Simulation summary

1. MnFeCo20Pt2 [Amm2]: SevenNet-0 (machine-learned potential) V/N 11.4 Å³/atom
2. ScPt$_6$Ag [P4/mmm], -0.8% biaxial strain in the (001) plane: r2SCAN+SOC V/N 15.6 Å³/atom
3. Ba2IrRhTa2F2 [P-4m2]: r2SCAN V/N 25.2 Å³/atom
4. SnMnO$_4$ [P2$_1$/c]: PBEsol V/N 10.6 Å³/atom
5. LuIrFeB$_2$ [I$\bar{4}$m2]: r2SCAN V/N 12.6 Å³/atom
6. Cs4Mg2Cd2Sb3As [Fmm2], at 2 GPa: PBEsol V/N 31.5 Å³/atom
7. Ta$_4$Pd [I4/m], at 5 GPa: BEEF-vdW V/N 17.4 Å³/atom
8. CoRu$_5$Sn$_6$ [C2/m], +1.2% biaxial strain in the (001) plane: HSE06 (remark: doubtful: the cell isn't fully relaxed) V/N 19.6 Å³/atom
9. lead metatantalate [P4/mmm]: revTPSS V/N 14.0 Å³/atom
10. Li$_3$AgSc$_4$Se$_8$ [P$\bar{3}$m1]: mBEEF V/N 21.1 Å³/atom
11. Au$_2$GaSb$_2$ [Cmc2$_1$]: HSEsol V/N 23.1 Å³/atom
12. ordered Hg$_{0.4}$Mg$_{0.6}$S$_{0.8}$Se$_{0.2}$ [I$\bar{4}$m2]: r2SCAN V/N 24.6 Å³/atom
13. Pt8SeS7 [P1], +0.8% uniaxial strain along [010]: PBEsol V/N 17.2 Å³/atom
14. CsHgSbCl$_6$ [P312]: TPSSh V/N 37.4 Å³/atom
15. SrNiBr$_6$ [R$\bar{3}$]: AM05 V/N 27.6 Å³/atom
16. Fe$_4$CoPd$_3$ [P4/mmm]: PBEsol V/N 12.7 Å³/atom
17. W2MoCo3 [Pmm2], -2.4% biaxial strain in the (010) plane: r2SCAN V/N 12.8 Å³/atom
18. MgCd3O4 [Cmmm], P2/m order: r2SCAN V/N 12.2 Å³/atom
19. CaSc$_2$FeO$_6$ [R$\bar{3}$]: PBEsol V/N 11.6 Å³/atom
20. Cd2GeSe4 [Fmm2]: MACE-MPA-0 (machine-learned potential) V/N 30.0 Å³/atom
21. rhombohedral B$_{13}$N$_2$: r2SCAN V/N 7.2 Å³/atom; vs expt.: volume = 7.00 Å³/atom (297 K, diffraction)
22. NaCl3 [R-3m]: vdW-DF-cx V/N 29.4 Å³/atom
23. Ta$_3$Co$_3$Al$_2$ [R32]: r2SCAN V/N 14.1 Å³/atom
24. Lu$_2$Ni$_8$ZnAu [P$\bar{4}$m2]: N12 V/N 13.2 Å³/atom
25. Y$_6$WO$_{12}$ [R$\bar{3}$], at 12 GPa: r2SCAN V/N 12.7 Å³/atom; vs expt.: Y6WO12 (R-3) at ambient pressure: volume = 13.48 Å³/atom (diffraction)
26. Sr2CdH6 [I4/mmm]: SCAN+rVV10 V/N 12.7 Å³/atom
27. carbon diselenide [P4$_2$/mnm]: r2SCAN+rVV10 V/N 29.9 Å³/atom
28. PtS [P42/m]: PBEsol V/N 16.8 Å³/atom; vs expt.: PtS (P42/mmc): volume = 18.36 Å³/atom (diffraction)
29. Sn3WSe8 [R-3m]: rev-vdW-DF2 V/N 25.8 Å³/atom
30. MgTe [P42/mnm]: PET-OMat-S (machine-learned potential) V/N 36.1 Å³/atom; vs expt.: MgTe (P63mc): volume = 32.42 Å³/atom (diffraction)
31. ordered Pb$_3$Cd$_2$Se$_2$Te$_{0.5}$S$_{2.5}$ [Pm], -3% uniaxial strain along [100]: PBEsol V/N 24.7 Å³/atom
32. BaZn$_2$Si [Pmmn]: PBEsol V/N 21.5 Å³/atom